Calculated properties

The (112̄0) facet of Mg₂ZnS₃ (space group P3̄m1) (3.6 Å film) was studied in DFT (PBEsol), where its ionization energy equals 5.5 eV.
A neutral Cd monovacancy in Li₂CdSnGe₂ (space group R3m) (24-atom cell) was studied in DFT (PBE), where its density of states within about 0.4 eV of the Fermi level equals 0.233 states/eV per atom.
The (010) facet of Al₄As₃Sb (space group Cm) (10.4 Å film) was studied in HSE06@PBE, where its ionization energy equals 5.5 eV.
The (112̄0) facet of SnGe₄C (space group P3m1) (7.7 Å film) was studied in DFT (PBEsol), where its surface energy equals 0.5 J/m2.
Within DFT (PBE), a neutral O interstitial in PbZr₃O₄F₆ (space group Fm3̄m) (28-atom cell) (remark: doubtful: the moment doesn't fit the electron count, so bands are partly filled on this k-mesh) is found to have a net spin moment of the cell of 1.842 μB and a largest spin moment on one atom of 1.439 μB.
The (001) facet of Ru₂GeSi (space group P2₁) (9.5 Å film) was studied in optB86b-vdW, where its calculated band gap equals 0.0 eV. When bulk RuSi0.5Ge0.5 (alloy, P213) is measured, the band gap is 0.2 eV (electrical transport).
Within SCAN, C₂Si (space group P3m1) is found to have a calculated widest gap near the Fermi level of 1.652 eV and a calculated gap between filled and empty levels of 1.652 eV.
Within r2SCAN meta-GGA, the (110) facet of zinc blende scandium nitride (space group F4̄3m) (5.1 Å film) is found to have a mean distance to the nearest neighbour of 2.036 Å, a distance between the film's outermost nuclei of 3.295 Å and a shortest distance between two atoms of 2.015 Å.
Within PET-OMAD-S (machine-learned potential), P substituting for Sb in Ga2AlAs2Sb (space group Pmn21) (1 in 4) is found to have a substitution energy of -0.6 eV.
The (100) facet of Ga₃PAs₂ (space group Pmn2₁) (7.9 Å film) was studied in WC, where its calculated band gap equals 1.0 eV.
The (100) facet of Sc₅AlN₆ (space group C2/m) (6.6 Å film) was studied in HSE06+D3(BJ), where its ionization energy equals 3.7 eV.
Within PET-OMat-S (machine-learned potential), MoNiSi (space group F4̄3m) is found to have a formation energy of 0.0 eV/atom.
Within DFT (PBE), the (010) facet of Mg₃ZnO₄ (space group C2/m) (6.0 Å film) is found to have a surface energy of 1.9 J/m2.
Within PET-MAD-S 1.6 (machine-learned potential), Hf₂Ge₃SiN₈ (space group Pm) is found to have a bulk modulus of 149 GPa.
Co2PAs (space group Pmn21) was studied in DFT (PBEsol), where its lowest optical phonon at the zone centre (negative if imaginary) equals 141.0 cm⁻¹.
Within DFT (PBEsol), the (11-20) surface of Ga3PAsSb (space group P3m1) (8.1 Å film) is found to have a calculated smallest direct gap of 1.206 eV.
Within r2SCAN meta-GGA, In₂Ga₃YN₆ (space group P3m1) is found to have a calculated widest gap near the Fermi level of 0.940 eV and a calculated gap between filled and empty levels of 0.940 eV.
Within DFT (PBEsol), the (11-20) surface of GaInAsSb (space group P3m1) (4.3 Å film) is found to have an electron affinity of 3.7 eV.
Within rVV10, a neutral S vacancy in PdSeS (space group P21/c) (24-atom cell) is found to have a mean outward shift of the defect site's first shell of neighbours of -0.079 Å and a largest shift of a host atom of 0.372 Å.
A neutral O monovacancy (next to 1 Hf and 2 Si) in hafnium silicate (space group Cmmm) (24-atom cell) was studied in DFT (PBEsol), where its mean outward shift of the defect site's first shell of neighbours equals 0.335 Å and its largest shift of a host atom equals 0.503 Å.
Within DFT (PBEsol), the (110) surface of VFe (space group Pm-3m) (6.0 Å film) is found to have a surface energy of 2.7 J/m2.
P substituting for Si (next to 4 Si) in SnSi3 (space group R3m) (1 in 21) was studied in DFT-LDA (remark: doubtful), where its net spin moment of the cell equals 0.001 μB and its largest spin moment on one atom equals 0.000 μB.
Within DFT (PBEsol), the (110) surface of cristobalite-like GeSe2 (space group I-42d) (8.2 Å film) is found to have an ionization energy of 6.0 eV.
A neutral Sc monovacancy in ScBiO₂Te (space group Fmm2) (under -2% of biaxial strain in the (110) plane (on the ordered crystal's own axes), 25-atom cell, from the pure elements) was studied in DFT (PBEsol), where its formation energy equals 7.3 eV.
Within optB86b-vdW, SnPb₅O₈ (space group P4₂2₁2) (remark: doubtful: it includes the strain energy of another functional's geometry) is found to have an energy of mixing from Pb3O4 and Sn3O4 in the P42/mbc structure of -100.6 meV/atom.
Ge on the As site (next to 6 Ca and 3 Hg) in Ca₃Hg₃As₂P (space group P3) (1 in 6) was studied in DFT (PBE), where its density of states within about 0.4 eV of the Fermi level equals 0.348 states/eV per atom.
Within PBE+D3(BJ), a sheet of SnGeBi4Se8 (space group Cm) (2 layers) is found to have a mean distance to the nearest neighbour of 2.828 Å, a height between the outermost atoms of 23.78 Å and a mean spacing of the layers of 13.13 Å.
Within r2SCAN meta-GGA, Au on the Mg site (site 1 of 2) in olivine-type Mg₂SnS₄ (1 in 8) is found to have a net spin moment of the cell of 1 μB and a largest spin moment on one atom of 0.312 μB.
Within optB88-vdW, P on the Te site (site 3 of 4) in Cd₅SeTe₄ (space group Cm) (1 in 12) is found to have a calculated widest gap near the Fermi level of 0.412 eV and a calculated gap between filled and empty levels of 0.000 eV. Measurements on undoped Cd5SeTe4 (alloy, F-43m) find a band gap of 1.43 eV (photoluminescence).
tetragonal yttrium oxychloride (space group P4/nmm) was studied in DFT (PBE), where its formation energy equals -3.1 eV/atom. Experimentally, it has a formation enthalpy of -1005 kJ/mol, or -3.472 eV/atom (powder, 298 K, solution calorimetry in 4 N HCl).
Within r2SCAN meta-GGA, Ta₅Nb (space group P2/m) is found to have a density of states within about 0.2 eV of the Fermi level of 1.226 states/eV per atom.
A 2D sheet of PbZnSeTe (space group R3m) (2 layers) was studied in PBE+D3(BJ) (remark: doubtful), where its electron affinity equals 4.4 eV.